{"compound": "CdGePSb", "space_group": "C2", "method": "HSE06", "calculated band gap [eV]": 0.56}
{"compound": "HfTiFe3As2", "space_group": "R3m", "method": "LDA", "calculated smallest direct gap [eV]": 0.768}
{"compound": "PtSi2O4", "space_group": "P21/c", "system": "-3% uniaxial strain along [100]", "method": "rev-vdW-DF2", "electron effective mass [electron masses]": 0.65}
{"compound": "Co2FeSi", "space_group": "Fm-3m", "system": "+3% uniaxial strain along [111]", "method": "LDA", "magnetic moment [μB per atom]": 1.22, "observed": "unstrained Co2FeSi (L2_1 Heusler, Fm-3m): saturation moment per atom = 1.492 μB (5 K, SQUID magnetometry)"}
{"compound": "Pb₅Sn₃", "space_group": "P4/mmm", "method": "HSEsol", "remark": "doubtful", "density of states within about 0.2 eV of the Fermi level [states/eV per atom]": 0.362}
{"compound": "MgCoSn₂", "space_group": "Cmcm", "method": "PBEsol", "formation energy [eV per atom]": -0.17}
{"compound": "AlNi2Cu5", "space_group": "C2/m", "system": "at 20 GPa", "method": "r2SCAN", "lattice constant a [Å]": 7.859, "lattice constant b [Å]": 3.432, "lattice constant c [Å]": 6.859, "density [g/cm³]": 9.223, "mean distance to the nearest neighbour [Å]": 2.415, "shortest distance from Al to its first shell of neighbours [Å]": 2.411}
{"compound": "Sc₃Ni₂Cu", "space_group": "P3̄m1", "method": "HSE06", "formation energy [eV per atom]": -0.43}